DFT results

[DFT (LDA)] CuAu-type In0.5Ga0.5As, +1.6% biaxial strain in the (001) plane: V/N = 25.2 Å³/atom
[r²SCAN+rVV10] epsilon-SnCu3 (Pmmn, no. 59), +2.4% biaxial strain in the (001) plane: V/N = 14.1 Å³/atom; vs experiment: unstrained SnCu3 (Pmmn): volume 14.05 Å³/atom (diffraction)
[DFT (r2SCAN)] Al2PAs (P3m1): V/N = 21.7 Å³/atom
[DFT (PBEsol)] RuTiSr2O6 (P4/mmm, no. 123), -0.75% biaxial strain in the (001) plane: V/N = 11.7 Å³/atom
[PET-MAD-S 1.6 (machine-learned potential)] Nb2Hf3C5 (I4/mmm, no. 139): V/N = 11.9 Å³/atom
[DFT (PBEsol)] GaSb3SeTe5 (Imm2), +2% uniaxial strain along [010]: V/N = 29.1 Å³/atom
[MACE-MPA-0 (machine-learned potential)] IrRu5 (R32, no. 155): V/N = 14.0 Å³/atom
[DFT (PBEsol)] TaTiSi (Pnma, no. 62): V/N = 15.9 Å³/atom
[DFT (PBEsol)] Ge3Si3N8 (C2): V/N = 10.4 Å³/atom
[DFT (PBEsol)] SnZnLa6C2 (P4/mmm, no. 123): V/N = 27.0 Å³/atom
[PET-OMat-S (machine-learned potential)] Pb3SeTe2 (P-3m1), at 1 GPa: V/N = 32.8 Å³/atom
[PBEsol+U] cuprous aluminate (P3m1, no. 156), at 4 GPa: V/N = 10.6 Å³/atom; vs experiment: CuAlO2 (R-3m) at ambient pressure: volume 10.04 Å³/atom (diffraction)
[rev-vdW-DF2] Al2B2N3P (Pmm2), at 0.5 GPa: V/N = 12.4 Å³/atom
[PET-OMat-S (machine-learned potential)] ordered NiGe0.125Si0.875 (Pm, no. 6), +2.4% uniaxial strain along [001]: V/N = 12.4 Å³/atom
[DFT (PBEsol)] ScInO3 (Cm): V/N = 12.5 Å³/atom
[DFT (PBE)] In2Sc2YN5 (Imm2, no. 44), +1.6% biaxial strain in the (001) plane: V/N = 13.2 Å³/atom